Simulation summary

* Zr$_{3}$ON in R$\bar{3}$: r²SCAN atomic volume 14.4 A^3/atom
* CaRuO$_{4}$ in P$\bar{1}$: r²SCAN atomic volume 12.8 A^3/atom
* La$_{4}$ThBi$_{5}$ in I4/m: r2SCAN+rVV10 atomic volume 35.7 A^3/atom
* AgNi2SeO6 in P1: r2SCAN+U atomic volume 10.6 A^3/atom
* Ba$_{3}$CoN$_{3}$ in P6$_{3}$/m: r²SCAN atomic volume 22.8 A^3/atom
* 1T-TiTe2 in P-3m1: r2SCAN+rVV10 atomic volume 27.3 A^3/atom; vs experimental value: volume = 26.76 Å³/atom (diffraction)
* Ag3AsS3 in C2/c: HSE atomic volume 22.5 A^3/atom; vs experimental value: volume = 21.45 Å³/atom (diffraction)
* double perovskite Sr$_{2}$ScTaO$_{6}$ in P2$_{1}$/c: r²SCAN atomic volume 13.1 A^3/atom
* Sc$_{2}$CuSi$_{2}$ in P4/mbm: r²SCAN atomic volume 16.5 A^3/atom
* half-Heusler DyNiBi: r²SCAN atomic volume 22.1 A^3/atom
* Y$_{5}$Pd$_{2}$Al$_{3}$ in Cmcm: r²SCAN atomic volume 24.2 A^3/atom
* Ba2RhAu in P63/mmc: r2SCAN+rVV10 atomic volume 37.8 A^3/atom